Computed values

1. PtGaSi2 [P-3m1]: DFT (r2SCAN) density 8.00 g/cm³, energy relative to competing phases 135 meV/atom, atomization energy per atom 4.76 eV atom⁻¹, N(EF) 0.27 per eV per atom
2. tetragonal Li6Cu5AuAs2OCl2 [P4/mmm]: SCAN modulus of elasticity in shear 26 GPa, modulus of elasticity 67 GPa
3. NbV2Mn6 [I4/mmm]: DFT (r2SCAN) density 6.69 g/cm³, energy relative to competing phases 27 meV/atom, atomization energy per atom 4.00 eV atom⁻¹, N(EF) 0.52 per eV per atom
4. monoclinic FeAlO3 [C2/m]: r2SCAN+U average volume per atom 9.9 Å³ per atom [experimental value: FeAlO3 (Pna21): volume 9.82 Å³/atom (30 K, diffraction)]